compound & space group & method & bulk modulus K [GPa] & experimental value \\
\hline
AlInO2 & R-3m & r2SCAN+rVV10 & 172 & - \\
CoSn3 & Cmce & r2SCAN meta-GGA & 52 & - \\
Nd5NSe4 & C2/m & r2SCAN meta-GGA & 78 & - \\
Sr16AuZr7O32 & P-1 & DFT (PBEsol) & 120 & - \\
Ta8Sc3Tl2C4S14 & P-3 & r2SCAN meta-GGA & 30 & - \\
AlZn2MgN3 & R3m & r2SCAN meta-GGA & 158 & - \\
orthorhombic perovskite SnSrO3 & Pnma & r2SCAN meta-GGA & 162 & - \\
GeSi & I-4m2 & r2SCAN meta-GGA & 84 & - \\
Sr5O4 & R-3m & r2SCAN+rVV10 & 66 & - \\
NbZr2Si2 & Cmmm & r2SCAN meta-GGA & 157 & - \\
Al2AgNi & Fm-3m & r2SCAN meta-GGA & 143 & - \\
CuBi3O6 & P2/m & r2SCAN+U & 93 & - \\
Co2ReVB2 & Pmn21 & r2SCAN meta-GGA & 338 & - \\
PbTlTi2Hf4B10 & P3m1 & r2SCAN meta-GGA & 163 & - \\
Al32AsP31 & P-43m & r2SCAN meta-GGA & 90 & - \\
Cu2La2Te3Se & P-1 & r2SCAN meta-GGA & 50 & - \\
Si2ON2 & Ima2 & r2SCAN meta-GGA & 159 & - \\
Ti4KAsO2Te2 & P4/mmm & r2SCAN meta-GGA & 69 & - \\
Ti3Sc3C4 & Cm & r2SCAN meta-GGA & 141 & - \\
NaLi2Mg6Ga3Te12 & Pmn21 & r2SCAN+rVV10 & 33 & - \\
TiNdSbO6 & P-1 & r2SCAN meta-GGA & 130 & - \\
Ti3Cu2O7 & P-1 & r2SCAN meta-GGA & 105 & - \\
SnHf2BaS6 & P21/m & r2SCAN+rVV10 & 39 & - \\
AlFe6TaTi2Si2 & Immm & r2SCAN+rVV10 & 249 & - \\
Ir2CsP2 & I4/mmm & r2SCAN+rVV10 & 76 & - \\
SnWO4 & P213 & r2SCAN+U+rVV10 & 27 & bulk modulus = 22.9 GPa (powder, synchrotron XRD in a diamond-anvil cell) \\
Sc3B2CHF & P3m1 & r2SCAN meta-GGA & 126 & - \\
Ni6BiSb5 & P-62m & r2SCAN meta-GGA & 119 & - \\
MoW2Te6 & Cm & r2SCAN+rVV10 & 39 & - \\
Co2NiGe3 & Pnma & r2SCAN meta-GGA & 153 & - \\
RuZnP2O7 & P21/c & r2SCAN+rVV10 & 150 & - \\
Y3Bi13O24 & R3 & r2SCAN meta-GGA & 53 & - \\